Computed values

[GGA-PBE] Nb3HfO8 (space group Imm2): density of states within about 0.4 eV of the Fermi level = 0.272 states/eV per atom
[vdW-DF-C09] Sn3PbGe4Si4 (space group Cm, monoclinic), uniaxial [010] strain of -1%: density of states within about 0.4 eV of the Fermi level = 0.060 states/eV per atom
[r²SCAN+rVV10] Hf2Ti5N7 (space group C2/m, monoclinic), ordering with C2/m symmetry, 43% of pairs unlike: density of states within about 0.4 eV of the Fermi level = 0.375 states/eV per atom
[PW91] La4Mn3FeSi4 (space group Pmm2, orthorhombic): density of states within about 0.4 eV of the Fermi level = 0.907 states/eV per atom, spin polarisation near the Fermi level = -35.12 %, largest spin moment on one atom = 1.903 μB
[GGA-PBE] Ti2VCN2 (space group C2, monoclinic), chemically ordered, Imm2: density of states within about 0.4 eV of the Fermi level = 0.478 states/eV per atom, energy relative to the Immm order = -2.260 meV/atom
[GGA-PBEsol] Cu2CdO4 (space group R3m): density of states within about 0.4 eV of the Fermi level = 0.678 states/eV per atom
[rev-vdW-DF2] LaYRh6Al4 (space group P6/mmm, hexagonal), using the LaYRh6Sn4 cell parameters (remark: doubtful): density of states within about 0.4 eV of the Fermi level = 0.718 states/eV per atom
[r²SCAN+rVV10] LiMn2O3 (space group C2/c, monoclinic) (remark: not the ground state): density of states within about 0.4 eV of the Fermi level = 0.259 states/eV per atom, spin polarisation near the Fermi level = 99.03 %, largest spin moment on one atom = 3.882 μB
[PBE+SOC] Sn7Ge3C2 (space group P3m1): density of states within about 0.4 eV of the Fermi level = 0.289 states/eV per atom
[DFT-LDA] In6N5P (space group P3m1, trigonal), (0001) plane strained biaxially by +1.6%: density of states within about 0.4 eV of the Fermi level = 0.064 states/eV per atom
[GGA-PBEsol] Y2CuGa8 (space group P4/mmm, tetragonal): density of states within about 0.4 eV of the Fermi level = 0.375 states/eV per atom
[GGA-PBE] Zr5AgSb3 (space group P63/mcm, hexagonal), uniaxial [11-20] strain of -0.8%: density of states within about 0.4 eV of the Fermi level = 0.656 states/eV per atom, energy relative to the unstrained cell = 0.787 meV/atom, uniaxial stress, positive in tension = -1.425 GPa
[DFT-LDA] ordered Sn0.3125Ge0.6875 (space group Pmm2, orthorhombic), (010) plane strained biaxially by -1.5%: density of states within about 0.4 eV of the Fermi level = 0.057 states/eV per atom
[DFT-LDA] Cu15Al4 (space group P4/mmm), +3% biaxial strain in the (001) plane: density of states within about 0.4 eV of the Fermi level = 0.303 states/eV per atom, mean in-plane stress, positive in tension = 2.802 GPa
[GFN1-xTB (tight binding)] HfZrTi2Se8 (space group Pmm2), -1% biaxial strain in the (001) plane (remark: doubtful: it relaxed to a cell whose proportions differ from the given one's by over 8%): density of states within about 0.4 eV of the Fermi level = 0.925 states/eV per atom, energy relative to the unstrained cell = 2.317 meV/atom, mean in-plane stress, positive in tension = -1.518 GPa
[GGA-PBEsol] Sc5YN6 (space group C2/m): density of states within about 0.4 eV of the Fermi level = 0.045 states/eV per atom
[GGA-PBEsol] Li2MoF6 (space group P42/mnm, tetragonal), using the Li2CrF6 cell parameters (remark: doubtful): density of states within about 0.4 eV of the Fermi level = 0.406 states/eV per atom, spin polarisation near the Fermi level = 99.96 %
[GGA-PBE] AuCuSn2 (space group P3m1), -3.6% biaxial strain in the (0001) plane: density of states within about 0.4 eV of the Fermi level = 0.353 states/eV per atom, mean in-plane stress, positive in tension = -5.347 GPa
[LDA (VWN)] RuCoIr2Si8 (space group P2/m, monoclinic), at 2.5 gigapascals: density of states within about 0.4 eV of the Fermi level = 0.430 states/eV per atom
[r2SCAN meta-GGA] SnSi5C3Ge3 (space group P3m1, trigonal): density of states within about 0.4 eV of the Fermi level = 0.096 states/eV per atom
[PBE+D3(BJ)] ordered Sn0.5Ge0.5Se2 (space group P-3m1, trigonal): density of states within about 0.4 eV of the Fermi level = 0.273 states/eV per atom
[rev-vdW-DF2] MoReS3Se (space group Pmm2, orthorhombic): density of states within about 0.4 eV of the Fermi level = 0.439 states/eV per atom
[PW91] MnIr2NiAl4 (space group Cmmm), on the lattice of MnCo2NiAl4: density of states within about 0.4 eV of the Fermi level = 0.411 states/eV per atom, spin polarisation near the Fermi level = -27.59 %, largest spin moment on one atom = 0.949 μB
[GGA-PBE] Tl2Cd2CuO6 (space group I4/mmm, tetragonal): density of states within about 0.4 eV of the Fermi level = 0.123 states/eV per atom
[GGA-PBE] NbSiC2 (space group P3m1, trigonal), (0001) plane strained biaxially by -2% (remark: doubtful: the average over energy may be far from the value at the Fermi level itself, and can even change the other way): density of states within about 0.4 eV of the Fermi level = 0.340 states/eV per atom
[GGA-PBEsol] MnFePtNi9 (space group P4mm, tetragonal): density of states within about 0.4 eV of the Fermi level = 1.139 states/eV per atom, spin polarisation near the Fermi level = -34.52 %, largest spin moment on one atom = 3.207 μB
[r²SCAN+D3(BJ)+SOC] W2ZrN3 (space group P3m1, trigonal), using the W2MoN3 cell parameters: density of states within about 0.4 eV of the Fermi level = 0.441 states/eV per atom
[GGA-PBEsol] Ag10Cu2Sn3Sb (space group Pm, monoclinic), uniaxial [010] strain of +1.6%: density of states within about 0.4 eV of the Fermi level = 0.258 states/eV per atom, energy relative to the unstrained cell = 1.214 meV/atom, uniaxial stress, positive in tension = 1.272 GPa
[DFT-LDA] Nb3VO8 (space group Cmmm, orthorhombic): density of states within about 0.4 eV of the Fermi level = 0.518 states/eV per atom, spin polarisation near the Fermi level = 20.25 %, largest spin moment on one atom = 1.480 μB
[GGA-PBE] δ-MoN (space group P63mc, hexagonal), (0001) plane strained biaxially by -1%: density of states within about 0.4 eV of the Fermi level = 0.417 states/eV per atom, energy relative to the unstrained cell = 3.825 meV/atom, mean in-plane stress, positive in tension = -6.123 GPa
[LAK] LaC6 (space group P63/mmc): density of states within about 0.4 eV of the Fermi level = 0.208 states/eV per atom
[GGA-PBEsol] MnSn2 (space group Fddd, orthorhombic) (remark: not the ground state): density of states within about 0.4 eV of the Fermi level = 0.667 states/eV per atom, spin polarisation near the Fermi level = -5.33 %, largest spin moment on one atom = 2.492 μB [experiment: MnSn2 (I4/mcm): ordered moment 2.33 μB (for Mn, neutron diffraction)]